rigid-ion Morse (force field) predicts that the Li2O(111) surface in Fm-3m, cubic (13.4 Å film) has a surface energy γ of 0.65 J/m2. PBE+D3(BJ) predicts that a two-dimensional structure of Bi3SbSeTe5 in Pm, monoclinic (1 layer) has a cleavage energy of 0.44 J/m2. DFT-PBEsol gives a neutral As-on-Na antisite in NaZnAs in P4/nmm (24-atom cell, from the pure elements) a formation enthalpy of 2.16 eV. DFT-PBE predicts that cubic perovskite SrSnO3 (remark: doubtful) has a calculated electronic band gap of 0.95 eV. In experiments on SrSnO3 (Pnma), the band gap is 3.9 eV (powder, 295 K, UV-Vis-NIR reflectance). optB88-vdW predicts that the Sb_Sn defect in wurtzite SnC (1 in 18) has a calculated largest energy gap near the Fermi level of 1.193 eV and a calculated energy separation between the highest filled and lowest empty states of 0.000 eV. HSE03 gives the SnS(010) surface in Pnma, orthorhombic (4.0 Å film) a CBM depth below vacuum of 3.78 eV. Experiment gives SnS (Pnma) an electron affinity of 3.65 eV (single crystal, 300 K, XPS and IPES). r2SCANh gives Al3As2Sb in Imm2 a calculated electronic band gap of 1.84 eV. WC predicts that the chalcopyrite CuAlTe2(110) surface (8.5 Å film) (remark: doubtful: it includes the strain energy of another functional's geometry) has a surface energy γ of 0.41 J/m2.